[PET-OMAD-S (machine-learned potential)] MnP-type PdSi: cell volume per atom = 14.5 Å³ per atom; vs experiment: volume 14.65 Å³/atom (diffraction)
[DFT (PBE)] In2NAs (R3m, No. 160): cell volume per atom = 22.3 Å³ per atom
[DFT (PBE)] LuAlO3 (C2/m, No. 12): cell volume per atom = 11.7 Å³ per atom
[DFT (PBE)] Au3CuSn4 (P2/m, No. 10), ε_biax = -0.8% in the (010) plane: cell volume per atom = 22.6 Å³ per atom
[DFT (PBE)] TaNb2AsP2 (Cm), +2% uniaxial strain along [100]: cell volume per atom = 16.7 Å³ per atom
[DFT (PBE)] MnFe4Pd2Ni3 (P4mm, No. 99), +2.25% strain applied along the [100] axis: cell volume per atom = 12.7 Å³ per atom
[RPBE] Hf3NbN4 (R-3m, No. 166), ε_biax = -3% in the (0001) plane: cell volume per atom = 11.4 Å³ per atom
[DFT (PBE)] Ta2VSi3C6 (P3m1, No. 156): cell volume per atom = 11.9 Å³ per atom
[MACE-MPA-0 (machine-learned potential)] W2GeSiO8 (P3m1, No. 156): cell volume per atom = 23.1 Å³ per atom
[MACE-MPA-0 (machine-learned potential)] BaPbTi2O6 (Pmm2, No. 25) (remark: doubtful: it relaxed to a cell whose proportions differ from the given one's by over 8%): cell volume per atom = 13.9 Å³ per atom
[SevenNet-0 (machine-learned potential)] Rb2NbPAs (Immm): cell volume per atom = 30.6 Å³ per atom
[rigid-ion Morse (force field)] Ba2SrTi3O9 (Cmmm, No. 65), ε_biax = +1.5% in the (001) plane: cell volume per atom = 12.8 Å³ per atom
[SevenNet-l3i5 (machine-learned potential)] YScGaN3 (P3m1), -1.2% biaxial strain in the (0001) plane: cell volume per atom = 11.9 Å³ per atom
[DFT (PBE)] LaScBi2O6 (R3): cell volume per atom = 16.0 Å³ per atom
[PET-OMAD-S (machine-learned potential)] cubic SrTiO3 (Pm-3m, No. 221), -3% strain applied along the [001] axis: cell volume per atom = 11.6 Å³ per atom; vs experiment: unstrained SrTiO3 (Pm-3m): volume 11.91 Å³/atom (diffraction)
[DFT (PBEsol)] Sr2HfTiO6 (Pmm2, No. 25): cell volume per atom = 13.0 Å³ per atom
[SevenNet-0 (machine-learned potential)] Zn2ScAl3O8 (R-3m, No. 166): cell volume per atom = 10.3 Å³ per atom
[DFT-LDA] MgZnSbI (P3m1, No. 156): cell volume per atom = 32.1 Å³ per atom
[DFT (PBE)] RuFeNiAl (F-43m), -0.8% uniaxial strain along [111]: cell volume per atom = 12.7 Å³ per atom
[RPBE] wurtzite MgTe (P63mc), +4.5% biaxial strain in the (10-10) plane: cell volume per atom = 37.3 Å³ per atom; vs experiment: unstrained MgTe (P63mc): volume 33.00 Å³/atom (diffraction)
[EAM (force field)] hexagonal close-packed Ru: cell volume per atom = 13.6 Å³ per atom; vs experiment: volume 13.57 Å³/atom (diffraction)
[r2SCAN meta-GGA] SbF3 (Pm-3m, No. 221): cell volume per atom = 21.0 Å³ per atom; vs experiment: SbF3 (Ama2): volume 16.76 Å³/atom (diffraction)
[PBE+D3(BJ)] CuPt-ordered GaAlAs2 (R3m, No. 160): cell volume per atom = 23.2 Å³ per atom
[DFT (PBE)] GeSiN2O (Cc, No. 9), P = 2 GPa: cell volume per atom = 13.0 Å³ per atom